Calculated properties

Q: What does DFT (LDA) give for F [Cmce] (remark: doubtful: it relaxed to a cell whose proportions differ from the given one's by over 8%; without LO-TO splitting)?
A: The highest zone-center phonon frequency is 958 cm⁻¹.

Q: What does DFT-PBEsol give for SrLa2Se4 [Fd-3m] (remark: without LO-TO splitting)?
A: The highest zone-center phonon frequency is 185 cm⁻¹.

Task: estimate the HSE06+D3 result for 4H-SnS₂ ([0001]–[11̄00] shear strain: +3.6%) (remark: without LO-TO splitting).
Answer: highest zone-center phonon frequency 371 cm⁻¹
Measurements on unstrained SnS2 (P-3m1) find a highest zone-centre phonon of 339 cm⁻¹ (single crystal, room-temperature far-infrared reflectivity).

Q: What does MACE-MPA-0 (machine-learned potential) give for trigonal Au₂Ca₂PSb [P3m1] (4 GPa) (remark: without LO-TO splitting)?
A: The highest zone-center phonon frequency is 212 cm⁻¹.

Q: What does DFT (r2SCAN) give for rhombohedral Al₄C₃ [R3̄m] ([11̄00]–[0001] shear strain: +2.25%) (remark: without LO-TO splitting)?
A: The highest zone-center phonon frequency is 883 cm⁻¹.
Experiment gives Al4C3 (R-3m) a highest zone-centre phonon of 864 cm⁻¹ (the highest of six Raman-active modes, at room temperature, by Raman spectroscopy, on a powder).

Q: What does DFT-PBEsol give for trigonal HgNaKF₆ [P312] (remark: without LO-TO splitting)?
A: The highest zone-center phonon frequency is 445 cm⁻¹.

Q: What does DFT (r2SCAN) give for orthorhombic Al₂S₃ [Pbcn] (remark: without LO-TO splitting)?
A: The highest zone-center phonon frequency is 441 cm⁻¹.

Q: What does hybrid DFT (HSE06) give for Ba4CuZn [P4/mmm] (remark: without LO-TO splitting)?
A: The highest zone-center phonon frequency is 102 cm⁻¹.

Task: estimate the DFT-PBEsol result for trigonal TiSi₂C₃ [P3m1] ((101̄0) plane strained biaxially by +0.5%) (remark: without LO-TO splitting).
Answer: highest zone-center phonon frequency 807 cm⁻¹

Task: estimate the hybrid DFT (HSE06) result for trigonal Ga₂InAsSb₂ [P3m1] ((101̄0) plane strained biaxially by -3%) (remark: without LO-TO splitting).
Answer: highest zone-center phonon frequency 236 cm⁻¹

Q: What does SevenNet-0 (machine-learned potential) give for tetragonal IrFe₄ [I4/m] (remark: without LO-TO splitting)?
A: The highest zone-center phonon frequency is 302 cm⁻¹.

Q: What does DFT (r2SCAN) give for tetragonal Cs₂SeI₄ [I4/mmm] ((001) biaxial strain, ε_∥ = +2.4%, ε_⊥ = 0) (remark: without LO-TO splitting)?
A: The highest zone-center phonon frequency is 136 cm⁻¹.